First-principles data

formula; symmetry; case; method; remark; result; observed
tetragonal potassium zinc arsenide KZn2As2; I4/mmm; -; r2SCAN+rVV10; -; formation energy -0.42 eV/atom; -
monoclinic cesium silver aluminum fluoride CsAgAlF6; C2/c; -; r2SCAN; -; "density 4.52 g/cm³; energy above competing phases -11 meV/atom; cohesive energy 4.27 eV/atom"; -
hexagonal Sc3NiPt2Al3 intermetallic; P-62m; -; r2SCAN; -; "density 7.29 g/cm³; energy above competing phases 10 meV/atom; cohesive energy 5.35 eV/atom; states at Fermi level 0.71 per eV per atom"; -
monoclinic lanthanum nickel gallium oxide La2NiGaO6; P21/c; -; r2SCAN+U; -; net magnetic moment 0.10 μB/atom; -
NaV4O5; Cm; -; r2SCAN+U; the magnetic order is undecided; net magnetic moment 0.01 μB/atom; -
tetragonal Ta5Ga3 intermetallic; I4/mcm; -; PBE; -; net magnetic moment 0.00 μB/atom; -
cubic quadruple perovskite CaMn7O12; -; -; PBE; -; "density 5.09 g/cm³; energy above competing phases 18 meV/atom; cohesive energy 5.14 eV/atom; states at Fermi level 0.29 per eV per atom"; -
cubic nickel oxide; -; -; r2SCAN linear response; -; "magnon bandwidth by linear response 183 meV; Curie-Weiss temperature by linear response -499 K; magnon speed by linear response 61.8 km/s"; highest magnon energy = 117 meV (roughly, at 78 K, by inelastic neutron scattering, on a crystal with four domains), Curie-Weiss temperature = -1310 K
tetragonal lithium strontium palladium hydride LiSr2PdH5; P4/mmm; -; HSE06; -; formation energy -0.45 eV/atom; -
tetragonal cobalt manganese selenide CoMn3Se4; I-42m; -; r2SCAN+rVV10; -; "density 4.75 g/cm³; energy above competing phases 35 meV/atom; cohesive energy 4.01 eV/atom"; -
monoclinic mercurous sulfate; P2/c; -; r2SCAN+rVV10; -; "shear modulus 16 GPa; Young's modulus 44 GPa"; -
monoclinic calcium chromium fluoride CaCrF5; C2/c; -; r2SCAN; -; formation energy -3.59 eV/atom; -
rhombohedral zirconium titanium nitride ZrTi2N4; R-3m; -; r2SCAN; -; formation energy -1.69 eV/atom; -
hexagonal gadolinium tungsten boride GdWB4; P6/mmm; -; r2SCAN; -; "shear modulus 203.8 GPa; Young's modulus 475 GPa"; -
hexagonal NiRh2Sn2 intermetallic; P-6m2; -; r2SCAN; -; "shear modulus 64 GPa; Young's modulus 170 GPa"; -
rhombohedral lead indium niobate; R3; -; r2SCAN; -; formation energy -2.00 eV/atom; -
orthorhombic Gd2NiPt intermetallic; Amm2; -; r2SCAN; -; "density 10.90 g/cm³; energy above competing phases -1 meV/atom; cohesive energy 5.39 eV/atom; states at Fermi level 0.63 per eV per atom"; -
tusionite (MnSn(BO3)2); -; start: r²SCAN; spin-polarised G₀W₀@r2SCAN; -; margin from the conduction edge up to the lowest empty d level by G0W0 from r2SCAN 1.76 eV; -
tetragonal Br1 F2 Fe1; P42/mnm; -; r2SCAN+U; -; volume 16.4 Å³/atom; -
cubic potassium nickel chromium fluoride KNiCrF6; F-43m; transition: Curie; PBE+U linear response; -; "Curie-Weiss temperature by linear response 163 K; magnon bandwidth by linear response 80 meV; spin-wave stiffness by linear response 89 meV Å²"; -
rhombohedral magnesium tin tungsten oxide MgSn2WO6; R3m; -; HSE06; -; computed least direct gap 3.07 eV; -
Ce2RhIn8; P4/mmm; -; r2SCAN; -; formation energy -0.57 eV/atom; -
tetragonal rubidium telluride; P4/nmm; -; PBE; -; "density 3.38 g/cm³; energy above competing phases 54 meV/atom; cohesive energy 2.28 eV/atom"; Rb2Te (phase not stated): density = 3.62 g/cm³ (pycnometric)
rhombohedral iron(III) fluoride; R-3; -; r2SCAN+U; -; net magnetic moment 0.00 μB/atom; -
Bi2MnGaO6; Pc; -; r2SCAN+U+rVV10; the magnetic order is undecided; "largest atomic moment 3.31 μB; magnetisation 0.36 T; lead of parallel spins over the best other order 0.0 meV per magnetic atom"; -
tetragonal rubidium uranium selenide Rb2USe4; I4/mmm; -; HSE06; -; computed band gap 0.91 eV; -
rhombohedral arsenic trioxide; R3m; -; HSE06+D3; -; formation energy -1.11 eV/atom; As4O6 (monoclinic, P21/c): formation enthalpy = -313 kcal/mol, or -1.36 eV/atom (298 K)
NiFeO3; P-1; -; r2SCAN+U; -; "density 5.57 g/cm³; energy above competing phases 96 meV/atom"; -
Ruddlesden-Popper Sr2ZrO4; I4/mmm; -; PBE; -; "density 4.98 g/cm³; energy above competing phases 30 meV/atom; cohesive energy 6.23 eV/atom"; -
tetragonal KLiIn intermetallic; I-42m; -; r2SCAN; -; net magnetic moment 0.00 μB/atom; -
Pd3Ge; I-4; -; r2SCAN; -; volume 15.1 Å³/atom; -
tetragonal B1 Ba2 N3 Sr1; P4/mmm; -; r2SCAN+rVV10; -; volume 19.6 Å³/atom; -